Simulation summary

TaSi2 (tantalum silicide) (Cmcm, #63) was studied in r²SCAN+rVV10, where its volume equals 14.8 Å³ per atom. Experiment gives TaSi2 (P6422) a volume of 14.47 Å³/atom (diffraction).

Sr4Bi2O (strontium bismuth oxide) (I4mm, #107) was studied in r²SCAN0, where its volume equals 31.5 Å³ per atom.

C6H8Te4 (P1, #1) (P = 4 GPa) was studied in r²SCAN+D3(BJ), where its volume equals 12.7 Å³ per atom.

C2H6Cd (P21/c) (at 6 GPa) was studied in r²SCAN+D4+SOC, where its volume equals 7.8 Å³ per atom. As measured, C2H6Cd (P21/c) at ambient pressure has a volume of 11.16 Å³/atom (150 K, diffraction).

Within MS1, rock-salt MgS (Fm-3m, #225) is found to have a volume of 17.6 Å³ per atom. When it is measured, the volume is 17.61 Å³/atom (diffraction).

ZrHf2GeO8 (Cmmm, #65) was studied in DFT-PBEsol, where its volume equals 11.7 Å³ per atom.

Within DFT-PBEsol, Ag3AsO3 (R3c, #161) (+1.5% equibiaxial strain in (0001)) is found to have a volume of 14.0 Å³ per atom.

Within r²SCAN+D3(BJ), C4H6N4O3Te2 (P-1, #2) is found to have a volume of 12.2 Å³ per atom.

Ga5As2Sb3 (R-3m) was studied in DFT-PBEsol, where its volume equals 21.3 Å³ per atom.

Within DFT-r2SCAN, Ga7PAs6 (R3m) is found to have a volume of 22.4 Å³ per atom.

intermetallic TaTi5Pt2 (P-4m2, #115) was studied in DFT-r2SCAN, where its volume equals 16.0 Å³ per atom.

Within HISS, intermetallic Au5Zn3 (P4/mmm, #123) (P = 5 GPa) is found to have a volume of 15.6 Å³ per atom.

Ga3BN3P (Cm, #8) (P = 9 GPa) was studied in DFT-PBEsol, where its volume equals 11.1 Å³ per atom.

Within DFT-r2SCAN, intermetallic HfBi2 (Pnma, #62) is found to have a volume of 26.5 Å³ per atom.

PtLaSbO6 (P312, #149) (-0.8% equibiaxial strain in (10-10)) was studied in DFT-r2SCAN, where its volume equals 13.8 Å³ per atom.

Fe2Co2Cu5Au3 (Cm) was studied in PET-OMat-S (machine-learned potential), where its volume equals 13.4 Å³ per atom.